Experimentally, unstrained GeSe (Pnma) has a smallest direct gap of 1.15 eV (single crystal, room-temperature absorption). Calculations on α-germanium(II) selenide (Pnma) (ε_[010] = -1.5%, uniaxial) with HSE06 yield a calculated smallest direct gap of 1.298 eV.